Calculated properties

formula; space group; case; functional; B0 [GPa]; expt.
c-boron arsenide; -; +1.2% biaxial strain in the (001) plane; PBEsol; 131; unstrained BAs (zinc blende, F-43m): bulk modulus = 148 GPa
Co1 Ni1 Sn2; P4/mmm; -; r²SCAN; 136; -
hcp hafnium; -; at 6 GPa; PBEsol; 135; Hf (hcp, P63/mmc) at ambient pressure: bulk modulus = 109 GPa (polycrystal, 298 K)
In2AlPSb2; I-4m2; -; PBEsol; 53; -
AlB2-type TiB2; P6/mmm; -; PBE; 253; bulk modulus = 251 GPa (298 K, adiabatic)
CuInS₂ (copper indium sulfide); R-3m; -; PET-OMAD-S (machine-learned potential); 62; CuInS2 (chalcopyrite, I-42d): bulk modulus = 71.1 GPa
scheelite-type CaMoO4; I41/a; -; PBEsol; 82; bulk modulus = 81 GPa (powellite, single crystal, 298 K, adiabatic)
defect chalcopyrite mercury gallium telluride; -; -; PET-OMAD-S (machine-learned potential); 29; -